Computed values

beta-silicon nitride, under +2.25% shear between [0001] and [1-100]; DFT-PBEsol; calculated E_g^dir 4.396 eV [experimental value: unstrained Si3N4 (Fd-3m): band gap 4.85 eV (powder, soft X-ray emission and absorption)]
Ga2Si2O7 (C2/m), at the lattice parameters of Al2Si2O7; sX-LDA; calculated E_g^dir 6.106 eV
PdS6F2 (C2/m); r²SCAN+rVV10; calculated E_g^dir 1.558 eV
MgGeP2O8 (C2/m), uniaxial strain ∥ [001]: -1%; DFT-HSE06; calculated E_g^dir 5.628 eV